| formula | symmetry | system | functional | remark | result | experimental value |
|---|---|---|---|---|---|---|
| cubic Mg₇V | Fm3̄m, No. 225 | - | WC | not the ground state | N(E) within ~0.2 eV of EF 0.757 states/eV per atom; spin polarization near the Fermi level 10.16 %; max. atomic spin moment ms 2.642 Bohr magnetons | - |
| hexagonal palladium silicide | P6₃/mmc, No. 194 | at a pressure of 3 GPa | PET-OMat-S (machine-learned potential) | - | volume per atom 14.2 Å3/atom | Pd2Si (P-62m) at ambient pressure: volume = 13.94 Å³/atom (diffraction) |